Simulation summary

crystal	space group	system	measured	functional	remark	result
UCo3Si2	C2/m	-	-	DFT-PBEsol	-	volume per atom 13.1 Å3/atom
monoclinic Cs<sub>12</sub>SrHg<sub>11</sub>Sb<sub>12</sub>Se<sub>36</sub>	Cm	-	-	hybrid DFT (HSE06)	-	volume per atom 35.2 Å3/atom
orthorhombic YNb<sub>2</sub>O<sub>5</sub>N	Pnma	-	-	hybrid DFT (HSE06)	-	computed E<sub>g</sub>^dir 3.42 eV; computed band-gap energy (incl. SOC) 3.42 eV; mass per unit volume 5.62 g/cm³; ΔE vs. competing phases 81 meV atom⁻¹
orthorhombic NbNi<sub>2</sub>Ir	Pmmn	-	-	DFT (r2SCAN)	-	volume per atom 13.1 Å3/atom
2H-WS<sub>2</sub>	-	-	-	r2SCAN+D4	-	vacuum level difference across the freestanding monolayer 0.00 eV
tetragonal Pd<sub>2</sub>Cu	I4/mmm	-	-	DFT (r2SCAN)	-	shear modulus μ 55 GPa; elastic modulus 148 GPa
trigonal Cu<sub>8</sub>AlSi<sub>2</sub>	P-3m1	(01-11) surface plane	-	DFT (r2SCAN)	-	specific surface energy 1.34 J m-2
zircon-type HoVO<sub>4</sub>	-	-	volume 13.30 Å³/atom (diffraction)	DFT (r2SCAN)	-	volume per atom 13.1 Å3/atom
Fe11Co5	P4/mmm	(110) surface	-	DFT (r2SCAN)	-	H adsorption energy (r2SCAN) -0.73 eV; S adsorption energy (r2SCAN) -2.65 eV; E<sub>ads</sub>(H) − E<sub>ads</sub>(S) (r2SCAN) 1.91 eV
wurtzite AlN	P63mc	interstitial Na	-	DFT (r2SCAN)	may include the filling of a band	Na binding energy (one added atom) -7.61 eV; insertion voltage for a single Na atom -7.61 V
monoclinic MgNb<sub>2</sub>O<sub>6</sub>	P2<sub>1</sub>/c	-	-	DFT (r2SCAN)	-	net spin moment 0.00 μB per atom
orthorhombic Ta<sub>2</sub>Pd<sub>3</sub>Se<sub>8</sub>	Pbam	-	-	hybrid DFT (HSE06)	-	computed E<sub>g</sub>^dir 1.30 eV; computed band-gap energy (incl. SOC) 1.23 eV